Simulation summary

Within r2SCAN+rVV10, Li2PbZnO4 (P2/m) is found to have a formation energy of -1.6 eV per atom.
Hg2AsCl2 (C2/m) was studied in r2SCAN+rVV10, where its formation energy equals -0.6 eV per atom.
Within LDA, SrCaHg2O4 (R-3m) is found to have a formation energy of -2.0 eV per atom.
Within r2SCAN+rVV10, BaSbS3 (P21/c) is found to have a formation energy of -1.2 eV per atom.
Within r2SCAN+rVV10, BPSe4 (I-4) is found to have a formation energy of -0.1 eV per atom.
Within r2SCAN, YCu3P2 (P-3m1) is found to have a formation energy of -0.6 eV per atom.
B2 TiOs (Pm-3m) was studied in PBE, where its formation energy equals -0.7 eV per atom.
Rb3WO4F (P63mc) was studied in r2SCAN, where its formation energy equals -2.4 eV per atom.
ScCu4Al6Si2H (Imm2) was studied in r2SCAN, where its formation energy equals -0.1 eV per atom.
Within rev-vdW-DF2, TlBaOBr (C2/m) is found to have a formation energy of -1.8 eV per atom.
As measured, BeO (P63mc) has a formation enthalpy of -609.4 kJ/mol (298 K, Kubaschewski thermochemical tables). Within r2SCAN+rVV10, wurtzite BeO (P63mc) is found to have a formation energy of -3.0 eV per atom.
Within r2SCAN+rVV10, BaAgBi (P63/mmc) is found to have a formation energy of -0.8 eV per atom.
RbLiBi2O6 (R3) was studied in r2SCAN, where its formation energy equals -1.3 eV per atom.
Experiment gives LaPb3 (Pm-3m) a formation enthalpy of -49.18 kcal/mol (AuCu3 type, 298 K, DTA). AuCu3-type LaPb3 was studied in PBE, where its formation energy equals -0.4 eV per atom.
ThNiCuGe2 (I-4m2) was studied in r2SCAN, where its formation energy equals -0.6 eV per atom.
In experiments on ScIr (Pm-3m), the formation enthalpy is -179.4 kJ/mol, or -0.9297 eV/atom (powder, direct synthesis calorimetry). B2 ScIr was studied in PBE, where its formation energy equals -1.0 eV per atom.